MgRh4ZnGa2 (I-4m2) was studied in SOGGA, where its N(E) within ~0.4 eV of EF equals 0.326 states/eV per atom.

Within r²SCAN, monoclinic C₃Nb₂Ta₂Ti₂ (C2/m) is found to have a N(E) within ~0.2 eV of EF of 0.486 states/eV per atom.

cubic Mn₃Pt (Pm3̄n) (spin-parallel state) was studied in PBEsol (remark: doubtful: the average over energy may be far from the value at the Fermi level itself, and can even change the other way), where its N(E) within ~0.2 eV of EF equals 1.451 states/eV per atom.

hexagonal C₆CrV₂ (P6/mmm) (in the unit cell of V₂CrB₆) was studied in TM, where its N(E) within ~0.2 eV of EF equals 0.704 states/eV per atom, its spin polarization around the Fermi energy equals 28.80 % and its largest on-site spin moment equals 1.772 Bohr magnetons.

Within PBEsol, tetragonal Ba₄CdZn (P4/nmm) is found to have a mean atomic volume of 41.7 Å^3/atom.

rhombohedral PbSnTe₄Zn₂ (R3m) was studied in HSE06 (remark: doubtful: it includes the strain energy of another functional's geometry), where its heat of formation equals -0.29 eV atom⁻¹.

Within HSE06, monoclinic Na₃TaF₈ (sodium octafluorotantalate) (C2/c) (pressure: 6 GPa) is found to have a theoretical E_gap of 6.79 eV.

cubic Sc₃Zn (Pm3̄m) was studied in optPBE-vdW, where its elastic stiffness constant C44 equals 39.13 GPa, its Poisson's ratio (Voigt–Reuss–Hill average) equals 0.262, its longitudinal sound velocity vl (polycrystalline) equals 5.165 km/s, its transverse acoustic velocity vT in polycrystalline form equals 2.933 km/s and its elastic-constant Debye temperature TD equals 350.6 K.

As measured, Ca2RuO4 (S-Pbca (insulating)) at ambient pressure has an ordered moment of 1.3 μB (for Ru, neutron powder diffraction). Within r²SCAN, orthorhombic Ca₂RuO₄ (dicalcium ruthenate) (Cmce) (pressure: 8 GPa) is found to have a N(E) within ~0.4 eV of EF of 0.209 states/eV per atom, a spin polarization around the Fermi energy of -65.43 % and a largest on-site spin moment of 1.436 Bohr magnetons.

When GaN (F-43m) is measured, the band gap is 3.3 eV (cubic). zinc blende gallium mononitride (F4̄3m) was studied in GW (G₀W₀@PBEsol), where its theoretical E_gap equals 2.91 eV.

Mn8Co10NiPd (I4/mmm) was studied in r²SCAN, where its N(E) within ~0.4 eV of EF equals 0.848 states/eV per atom, its spin polarization around the Fermi energy equals 26.44 % and its largest on-site spin moment equals 2.994 Bohr magnetons.

trigonal Pd₂Se₃SnTe₃ (P3m1) was studied in MACE-MPA-0 (machine-learned potential), where its elastic stiffness constant C44 equals 10.35 GPa, its Poisson's ratio (Voigt–Reuss–Hill average) equals 0.302, its longitudinal sound velocity vl (polycrystalline) equals 2.660 km/s, its transverse acoustic velocity vT in polycrystalline form equals 1.417 km/s and its elastic-constant Debye temperature TD equals 160.2 K.

tetragonal B₃N₅Sb₂ (I4̄m2) (in the unit cell of Al₂B₃N₅) was studied in r²SCAN, where its N(E) within ~0.2 eV of EF equals 0.096 states/eV per atom.

orthorhombic As₄HfNi₈Zr (Cmmm) (+2% biaxial strain in (100), no Poisson relaxation) was studied in r²SCAN, where its N(E) within ~0.4 eV of EF equals 0.729 states/eV per atom, its E(ε) − E(0) equals 12.95 meV per atom and its avg. in-plane stress (+ = tension) equals 7.794 GPa.

Within HSE12s, monoclinic As₄MoNb (P2/m) (+1.5% shear, axes [010] and [001]) is found to have a theoretical E_gap of 0.00 eV.

orthorhombic Hg₃S₄Sn (Pmm2) was studied in PBEsol, where its volumetric mass density equals 6.473 g/cm3, its mean nearest-neighbor separation equals 2.576 Å, its lattice constant a equals 4.201 Å, its lattice constant b equals 8.649 Å and its c equals 5.991 Å.